WRh3 (P63/mmc): calculated and measured properties

### Volume
| source | value | notes |
|---|---|---|
| rSCAN | 14 Å³/atom | calculated |
| MACE-MPA-0 (machine-learned potential) | 14.4 Å³/atom | calculated |
| DFT-PBEsol | 13.86 Å³/atom | calculated |
| TM | 14.07 Å³/atom | calculated |
| DFT-r2SCAN | 14.04 Å³/atom | calculated |
| SOGGA | 13.75 Å³/atom | calculated |
| PET-MAD-S 1.6 (machine-learned potential) | 14.12 Å³/atom | calculated |
| DFT-PBE | 14.35 Å³/atom | calculated |
| DFT (LDA) | 13.68 Å³/atom | calculated |
| HSEsol | 13.55 Å³/atom | calculated |
| vdW-DF-cx | 14.03 Å³/atom | calculated |
| AM05 | 13.78 Å³/atom | calculated |
| DFT-HSE06 | 13.82 Å³/atom | calculated |
| SevenNet-l3i5 (machine-learned potential) | 14.51 Å³/atom | calculated |
| measured | 14.00 Å³/atom | diffraction |

### Lattice constant c
| source | value | notes |
|---|---|---|
| DFT-PBEsol | 4.329 Å | calculated |
| DFT-PBE | 4.375 Å | calculated |
| DFT-r2SCAN | 4.342 Å | calculated |
| measured | 4.35 Å | MgCd3 type, ordered by annealing at 1200 C, X-ray diffraction |

### Lattice constant a
| source | value | notes |
|---|---|---|
| DFT-PBE | 5.505 Å | calculated |
| DFT-r2SCAN | 5.465 Å | calculated |
| DFT-PBEsol | 5.44 Å | calculated |
| measured | 5.453 Å | ε', D019 Ni3Sn-type |